Calculated properties

formula  symmetry  system  expt.  method  remark  result
ordered Sn₀.₅Ge₀.₅SSe  Pm, No. 6  under uniaxial strain of +1.6% in the [001] direction  -  PET-OMAD-S+D3(BJ) (machine-learned potential)  -  lowest zone-centre optic mode frequency (negative when imaginary) 79.18 cm⁻¹
SrFe₂TiO₆  R32, No. 155  -  -  DFT (PBEsol)  not the ground state  mean atomic volume 10 A^3/atom
ordered AlAs₀.₅Sb₀.₅  R3m, No. 160  biaxial ε_∥ = -0.8%, (0001) plane  -  DFT (PBE)  without LO-TO splitting  top zone-centre optical mode 349 cm⁻¹
ordered Sn₀.₂₅Ge₀.₇₅  P4̄m2, No. 115  -  -  DFT (PBE)  -  lattice constant a 4.233 angstrom; unit-cell parameter c 6.012 angstrom; crystallographic density D_x 5.189 g/cm³; average nearest-neighbor distance 2.567 angstrom; shortest Sn–neighbor distance in the first coordination shell 2.657 angstrom; distance from Sn to its farthest first-shell neighbor 2.657 angstrom
cubic CsPbCl₃  Pm3̄m, No. 221  biaxial ε_∥ = +0.8%, (111) plane  unstrained CsPbCl3 (Pm-3m): volume = 35.22 Å³/atom (diffraction)  PET-OMat-S (machine-learned potential)  -  mean atomic volume 38 A^3/atom
Li₃AgCl₃Br  I4mm, No. 107  under uniaxial strain of +1% in the [110] direction  -  DFT (PBE)  -  ε_s 15
TiMoAl₄  F222, No. 22  -  -  DFT-LDA  -  D(E) averaged from about 0.2 eV below to about 0.2 eV above E_F 1.123 states/eV per atom; near-E_F spin polarization 1.19 %; largest atomic spin magnetic moment 0.173 μB
ordered Zr₀.₅Ti₀.₅VCo₂Si₂  Pm, No. 6  biaxial ε_∥ = +2%, (001) plane  -  DFT (PBE)  -  D(E) averaged from about 0.4 eV below to about 0.4 eV above E_F 0.847 states/eV per atom; strain energy E_s 10.08 meV atom⁻¹; mean in-plane normal stress in the tension-positive convention 6.072 GPa
Zr₄CBi₄  I4/mmm, No. 139  -  -  DFT (PBE)  -  D(E) averaged from about 0.2 eV below to about 0.2 eV above E_F 0.978 states/eV per atom
orthorhombic WTe₂  -  strained +0.75% in shear between [010] and [100]  -  PBE+D3(BJ)  -  D(E) averaged from about 0.4 eV below to about 0.4 eV above E_F 0.290 states/eV per atom; strain energy E_s 0.237 meV atom⁻¹; stress in shear 0.407 GPa
Hg8S5Se3  P3m1  +1.6% uniaxial strain along [0001]  -  DFT (PBEsol)  -  strain energy E_s 1.337 meV atom⁻¹; σ_uniaxial (tensile > 0) 1.031 GPa
CuNbO3  R-3c  -1% biaxial strain in the (0001) plane  -  DFT (PBE)  -  lattice constant a 5.158 angstrom; unit-cell parameter c 14.56 angstrom; crystallographic density D_x 6.073 g/cm³; average nearest-neighbor distance 1.980 angstrom; shortest O–neighbor distance in the first coordination shell 1.972 angstrom; distance from O to its farthest first-shell neighbor 2.014 angstrom